Computed values

- LiCr2O4 (space group C2/m, No. 12): r²SCAN theoretical band gap E_g 0.00 eV
- Cs6Cu3Cl10 (space group Fmmm): r²SCAN+rVV10 E_f -1.74 eV/atom
- Cs3SbS3 (space group P213), gap: HSE06, wavelength: 589, thickness: 500: r²SCAN+rVV10 with independent particles and HSE06's gap, at long wavelengths Δn(ω→0) in the IPA 0.000
- Ba2NI (space group P-3m1, No. 164): r²SCAN+rVV10 theoretical band gap E_g 1.60 eV
- perovskite yttrium manganate: a test of r²SCAN+U's magnetic order (no splitting calculated) HSE06 mean altermagnetic band splitting 0.000 eV
- Na2Nb3Tc3Te6 (space group P-6, No. 174): r²SCAN net spin moment 0.00 μB per atom
- BaMg4GeSb2 (space group R-3m, No. 166): HSEsol theoretical smallest direct gap 1.37 eV, crystallographic density D_x 4.14 g cm⁻³, energy above the convex hull of competing phases 13 meV atom⁻¹
- SrPtGe2As (space group I4mm, No. 107): r²SCAN E_f -0.70 eV/atom
- Dy3O4I (space group Cmcm, No. 63): PBE (remark: 4f moments left out) net spin moment 0.00 μB per atom
- Ho2Ni3Ge (space group R-3m, No. 166): r²SCAN crystallographic density D_x 10.31 g cm⁻³, energy above the convex hull of competing phases 90 meV atom⁻¹, total density of states (TDOS) at E_F 0.52 per eV per atom
- BaSe·2H2O (space group P4mm): r²SCAN+rVV10 E_f -1.42 eV/atom
- WS2 (space group P63/mmc): PBE V/N 21.8 Å³ per atom; vs experiment: WS2 (R3m): volume 17.74 Å³/atom (diffraction)
- Fr3Sb2Cl9 (space group R3m, No. 160): r²SCAN+rVV10 V/N 32.4 Å³ per atom
- erbium orthoniobate (ErNbO4) (space group C2/c, No. 15): r²SCAN E_f -3.50 eV/atom
- Ni3Fe2TeO9 (space group P63cm), transition: Curie: r²SCAN fit to orders, Monte Carlo Curie temperature from energy mapping 251 K
- Zr9Be8Si4Te3 (space group Cm, No. 8): r²SCAN net spin moment 0.00 μB per atom
- CsInI4 (space group F222, No. 22): PBE E_f -0.89 eV/atom
- BaBe2P2 (space group I4/mmm, No. 139): r²SCAN+rVV10 crystallographic density D_x 4.03 g cm⁻³, cohesion energy 4.30 eV/atom
- AcSI (space group R-3m): r²SCAN E_f -2.27 eV/atom
- FeAlO3(OH) (space group C2/m): r²SCAN+rVV10 maximum on-site magnetic moment 2.99 μ_B, magnetization 0.00 T, FM stabilisation energy against the most favourable competing order -199.9 meV per magnetic atom
- SrHfSiO5 (space group C2/c, No. 15): HSE06 theoretical smallest direct gap 6.52 eV
- CaZn2Si2O7·H2O (space group Aea2): r²SCAN+rVV10 theoretical band gap E_g 4.26 eV
- ThCrH8 (space group Amm2, No. 38): PBE maximum on-site magnetic moment 0.10 μ_B, magnetization 0.02 T, magnitude of the spin polarisation of the Fermi-level density of states 31 %, FM stabilisation energy against the most favourable competing order 1 meV per magnetic atom
- UNbO4(OH)2 (space group Cm, No. 8): r²SCAN+rVV10 maximum on-site magnetic moment 0.86 μ_B, magnetization 0.00 T, FM stabilisation energy against the most favourable competing order -1 meV per magnetic atom
- Na2CuIO6 (space group P2_1/c, No. 14): r²SCAN E_f -0.87 eV/atom
- antifluorite disilver telluride: r²SCAN+rVV10 crystallographic density D_x 7.77 g cm⁻³, energy above the convex hull of competing phases 65 meV atom⁻¹, cohesion energy 2.96 eV/atom; vs experiment: density 7.98 g/cm³ (isometric high-temperature form, face-centered, above 149.5 C, X-ray cell); Ag2Te (P21/c): cohesive energy 2.82 eV per atom (heats of formation)
- La5CAs3 (space group P6_3/mcm, No. 193): r²SCAN crystallographic density D_x 6.53 g cm⁻³, energy above the convex hull of competing phases 75 meV atom⁻¹, cohesion energy 5.21 eV/atom, total density of states (TDOS) at E_F 0.63 per eV per atom
- CuS (space group Pmmn): PBE V/N 18.6 Å³ per atom; vs experiment: CuS (P63/mmc): volume 16.82 Å³/atom (55 K, diffraction)
- palladium(II) metaarsenate (PdAs2O6) (space group P-31m, No. 162): HSE06+D3 maximum on-site magnetic moment 1.43 μ_B, magnetization 0.00 T, FM stabilisation energy against the most favourable competing order -21 meV per magnetic atom; vs experiment: ordered moment 1.92 μB (for Pd, 5 K, neutron powder diffraction)
- Bi2TeSe (space group P3m1): r²SCAN+rVV10 V/N 32.4 Å³ per atom
- Li2Fe3O5 (space group P-1, No. 2): r²SCAN E_f -1.79 eV/atom
- germanium(II) fluoride (GeF2) (space group Pbcn, No. 60): r²SCAN+rVV10 net spin moment 0.00 μB per atom